According to HSE06@PBE, ordered Cd₀.₅Zn₀.₅Se (P4̄m2, #115) (P = 4 GPa) has a computed energy band gap of 1.9 eV. When Cd0.5Zn0.5Se (alloy, F-43m) at ambient pressure is measured, the band gap is 2.1 eV (experimental value quoted from Adachi's 2009 compilation).
At the HSE06@PBE level, calcite CaCO3 (R-3c) shows a computed energy band gap of 7.2 eV.
According to HSE, CaBGeH (P3m1) has a computed energy band gap of 1.2 eV.
At the GW (G0W0 from PBE) level, w-AlN (P = 8 GPa) shows a computed energy band gap of 6.2 eV. Experiment gives AlN (2H, P63mc) at ambient pressure a band gap of 6.2 eV (300 K).
According to AM05, As2 B1 Ga1 (R3m, #160) (uniaxially strained by -1.5% along [0001]) has a computed energy band gap of 0.4 eV.
At the HSE06@PBE level, fluorite CdF2 (Fm-3m) (-0.8% biaxial strain in the (001) plane) shows a computed energy band gap of 5.1 eV. In the lab, unstrained CdF2 (Fm-3m) shows an optical gap of 8.0 eV (reflection spectroscopy).
At the AM05 level, cubic GaP (ε_biax = -1.6% in the (001) plane) shows a computed energy band gap of 1.4 eV. Measurements on unstrained GaP (F-43m) find a band gap of 2.26 eV (300 K).
According to PBE0@PBE, AlBN2 (R3m) (+1% uniaxial strain along [0001], other dimensions held) has a computed energy band gap of 5.0 eV.
At the HSE level, C (Fd-3m) shows a computed energy band gap of 5.3 eV. Experiment gives it a band gap of 5.5 eV (diamond, bulk).
At the GGA-PBEsol level, YC6 (Pm-3m) shows a computed energy band gap of 0.0 eV.
According to GGA-PBEsol, Al1 Ta2 Ti1 (P4/mmm, #123) has a computed energy band gap of 0.0 eV.
At the HSE06@PBE level, Br1 O3 Rb1 (R3m, #160) (ε_biax = -0.5% in the (0001) plane) shows a computed energy band gap of 5.2 eV.